Computed values

Q: What does an estimate of Ce³⁺'s light (PBEsol ΔSCF and a learned potential's force constants, scaled to measurement) give for ZnBa8B6N12 (space group Fd-3m) (remark: in a strongly distorted host)?
A: The estimated Ce³⁺ 5d→4f emission energy is 2.09 eV.

Q: What does an estimate of Ce³⁺'s light (PBEsol ΔSCF and a learned potential's force constants, scaled to measurement) give for K3YH6 (space group P21/c)?
A: The estimated Ce³⁺ 5d→4f emission energy is 2.04 eV.

Task: estimate the an estimate of Ce³⁺'s light (r²SCAN+U ΔSCF and a learned potential's force constants, scaled to measurement) result for Ca3Li4Si2N6 (space group C2/c).
Answer: estimated Ce³⁺ 5d→4f emission energy 1.33 eV

Task: estimate the an estimate of Ce³⁺'s light (r²SCAN+U ΔSCF and a learned potential's force constants, scaled to measurement) result for GdKOF2 (space group Pnma).
Answer: estimated Ce³⁺ 5d→4f emission energy 2.40 eV